| Compound | Space group | System | experiment | Functional | Result |
|---|---|---|---|---|---|
| NaSnP | P6_3mc | - | - | DFT-PBEsol | elastic constant C33 45.15 GPa; elastic constant C44 13.48 GPa; Poisson's ratio (Hill average) 0.246; longitudinal speed of sound in a polycrystal 4.015 km/s; transverse speed of sound in a polycrystal 2.329 km/s; elastic Debye temperature 262.8 K |
| Ca2ZrTiO6 | P4/mmm | - | - | r²SCAN+rVV10 | elastic constant C33 363.9 GPa; elastic constant C44 82.15 GPa |
| lonsdaleite (C) | P63/mmc | - | - | revPBE | elastic constant C33 1249 GPa; elastic constant C44 443.0 GPa |
| SrTi2ZrO6 | P4/mmm | - | - | DFT-PBEsol | elastic constant C33 376.7 GPa; elastic constant C44 29.37 GPa |
| BP | R3m | - | - | DFT (LDA) | elastic constant C33 18.51 GPa; elastic constant C44 8.57 GPa |
| alarsite (AlAsO4) | - | - | - | DFT-PBEsol | elastic constant C33 83.68 GPa; elastic constant C44 31.67 GPa; Poisson's ratio (Hill average) 0.186; longitudinal speed of sound in a polycrystal 4.338 km/s; transverse speed of sound in a polycrystal 2.695 km/s; elastic Debye temperature 367.9 K |
| cristobalite-type BPO4 | - | - | - | BLYP | elastic constant C33 160.1 GPa; elastic constant C44 63.97 GPa; Poisson's ratio (Hill average) 0.115; longitudinal speed of sound in a polycrystal 7.374 km/s; transverse speed of sound in a polycrystal 4.865 km/s; elastic Debye temperature 705.9 K |
| W3TiS3Se5 | P3m1 | - | - | GFN1-xTB (tight binding) | elastic constant C33 80.94 GPa; elastic constant C44 5.63 GPa |
| SnGe2Te3 | P3m1 | - | - | DFT-PBEsol | elastic constant C33 53.03 GPa; elastic constant C44 42.32 GPa; Poisson's ratio (Hill average) 0.203; longitudinal speed of sound in a polycrystal 3.599 km/s; transverse speed of sound in a polycrystal 2.197 km/s; elastic Debye temperature 238.8 K |
| ordered Ga0.5Al0.5N | P3m1 | - | - | DFT-PBE | elastic constant C33 368.8 GPa; elastic constant C44 96.93 GPa; Poisson's ratio (Hill average) 0.246; Vickers hardness (empirical estimate) 16.93 GPa; longitudinal speed of sound in a polycrystal 8.487 km/s; transverse speed of sound in a polycrystal 4.925 km/s |
| InBPAs | R3m | - | - | DFT (r2SCAN) | elastic constant C33 224.3 GPa; elastic constant C44 46.46 GPa; Poisson's ratio (Hill average) 0.250; Vickers hardness (empirical estimate) 7.576 GPa; longitudinal speed of sound in a polycrystal 5.527 km/s; transverse speed of sound in a polycrystal 3.192 km/s |
| PbSiC2 | P3m1 | - | - | DFT (r2SCAN) | elastic constant C33 356.8 GPa; elastic constant C44 77.60 GPa; Poisson's ratio (Hill average) 0.225; longitudinal speed of sound in a polycrystal 6.013 km/s; transverse speed of sound in a polycrystal 3.581 km/s; elastic Debye temperature 488.3 K |
| wurtzite GaN | P6_3mc | - | C33 379 GPa (wurtzite), C44 101 GPa (wurtzite), Poisson's ratio 0.183 (298 K), microindentation hardness 10.2 GPa (wurtzite), longitudinal speed of sound 8 km/s (wurtzite), transverse speed of sound 4.44 km/s (from the single-crystal elastic constants) | DFT (LDA) | elastic constant C33 404.0 GPa; elastic constant C44 93.43 GPa; Poisson's ratio (Hill average) 0.267; Vickers hardness (empirical estimate) 16.58 GPa; longitudinal speed of sound in a polycrystal 7.447 km/s; transverse speed of sound in a polycrystal 4.200 km/s |
| wurtzite CdS | P63mc | - | C33 93.97 GPa (quoted from Bolef et al.), C44 15.04 GPa (hexagonal, single crystal, constant electric field), Poisson's ratio 0.38 (hexagonal, polycrystal, 293 K), longitudinal speed of sound 4.47 km/s, transverse speed of sound 1800 m/s (hexagonal, point group 6mm, single crystal, shear mode), Debye temperature 219 K (wurtzite, 0 K) | DFT-PBE | elastic constant C33 86.68 GPa; elastic constant C44 14.84 GPa; Poisson's ratio (Hill average) 0.356; longitudinal speed of sound in a polycrystal 4.089 km/s; transverse speed of sound in a polycrystal 1.933 km/s; elastic Debye temperature 218.3 K |
| La2O3 | P-3m1 | on the lattice of Gd2O3 | unstrained La2O3 (P-3m1): Debye temperature 433 K | DFT-PBE | elastic constant C33 197.0 GPa; elastic constant C44 86.22 GPa; Poisson's ratio (Hill average) 0.363; longitudinal speed of sound in a polycrystal 6.084 km/s; transverse speed of sound in a polycrystal 2.821 km/s; elastic Debye temperature 388.2 K |
| beta-KBiS2 | - | - | - | DFT-PBE | elastic constant C33 60.14 GPa; elastic constant C44 23.02 GPa; Poisson's ratio (Hill average) 0.250; longitudinal speed of sound in a polycrystal 3.837 km/s; transverse speed of sound in a polycrystal 2.216 km/s; elastic Debye temperature 241.6 K |